Computed values

Q: What does r²SCAN give for tetragonal HgS (P42/mnm)?
A: The lattice constant a is 7.213 Å, the lattice constant c is 4.227 Å, the density is 7.027 g/cm³ and the mean distance to the nearest neighbour is 2.518 Å.
When HgS (phase not stated) is measured, the density is 8.1 g/cm³ (given as specific gravity).

Task: estimate the r²SCAN result for rhombohedral Ti3Mg2 (R-3m).
Answer: lattice constant a 4.743 Å, lattice constant c 14.54 Å, density 3.382 g/cm³, mean distance to the nearest neighbour 2.864 Å, shortest distance from Ti to its first shell of neighbours 2.869 Å and longest distance from Ti to its first shell of neighbours 2.970 Å

Q: What does HSE06 give for tetragonal CsMg4Sb3 (P4/mmm) (at 2 GPa)?
A: The lattice constant a is 4.651 Å, the lattice constant c is 11.09 Å, the density is 4.122 g/cm³, the mean distance to the nearest neighbour is 2.955 Å and the mean distance from the Cs site to its 20 nearest neighbours is 4.277 Å.

Q: What does r²SCAN give for orthorhombic TiSe2 (Pbcn)?
A: The lattice constant a is 5.727 Å, the lattice constant b is 7.382 Å, the lattice constant c is 6.275 Å, the density is 5.153 g/cm³, the mean distance to the nearest neighbour is 2.465 Å and the shortest distance from Ti to its first shell of neighbours is 2.465 Å.
Measurements on TiSe2 (hexagonal, P-3m1) find a density of 5.26 g/cm³.

Q: What does HSE06 give for cubic SnO2 (Pa-3)?
A: The lattice constant a is 5.087 Å, the density is 7.606 g/cm³, the mean distance to the nearest neighbour is 2.077 Å and the mean distance from Sn to its 6 nearest neighbours is 2.077 Å.
As measured, SnO2 (tetragonal, P42/mnm) has a density of 7 g/cm³.

Task: estimate the HSE06 result for β-cristobalite-type GeO2 (I-42d).
Answer: lattice constant a 5.121 Å, lattice constant c 7.587 Å, density 3.493 g/cm³, mean distance to the nearest neighbour 1.737 Å, shortest distance from O to its first shell of neighbours 1.737 Å and longest distance from O to its first shell of neighbours 1.737 Å
As measured, GeO2 (phase not stated) has a density of 4.228 g/cm³ (given as specific gravity).

Q: What does r²SCAN give for cubic Mn2CoGa (F-43m)?
A: The lattice constant a is 5.893 Å, the density is 7.740 g/cm³, the mean distance to the nearest neighbour is 2.552 Å, the shortest distance from Ga to its first shell of neighbours is 2.552 Å and the longest distance from Ga to its first shell of neighbours is 2.552 Å.
Experimentally, it has a = 5.865 Å (X-ray diffraction).

Task: estimate the PBEsol result for hexagonal ZrRuAl (P-62m).
Answer: lattice constant a 7.250 Å, lattice constant c 3.294 Å, density 7.287 g/cm³ and mean distance to the nearest neighbour 2.649 Å

Task: estimate the r²SCAN result for tetragonal MgY2Ag (P4/mmm).
Answer: lattice constant a 3.718 Å, lattice constant c 7.413 Å, density 5.022 g/cm³ and mean distance to the nearest neighbour 3.186 Å

Q: What does r²SCAN give for orthorhombic InAl3P4 (Amm2) (at 3 GPa)?
A: The lattice constant a is 3.900 Å, the lattice constant b is 7.805 Å, the lattice constant c is 11.03 Å, the density is 3.163 g/cm³, the mean distance to the nearest neighbour is 2.361 Å and the shortest distance from In to its first shell of neighbours is 2.472 Å.

Task: estimate the r²SCAN result for orthorhombic SnSiGe2 (Fmm2) (ε_biax = +4.5% in the (010) plane).
Answer: lattice constant a 4.318 Å, lattice constant b 9.527 Å, lattice constant c 10.75 Å, density 4.387 g/cm³, mean distance to the nearest neighbour 2.503 Å and shortest distance from Si to its first shell of neighbours 2.457 Å

Q: What does r²SCAN give for hexagonal LaPtSn (P-6m2) (ε_biax = -1.2% in the (11-20) plane)?
A: The lattice constant a is 4.670 Å, the lattice constant c is 3.894 Å, the density is 10.09 g/cm³, the mean distance to the nearest neighbour is 2.892 Å, the shortest distance from Pt to its first shell of neighbours is 2.714 Å and the longest distance from Pt to its first shell of neighbours is 2.715 Å.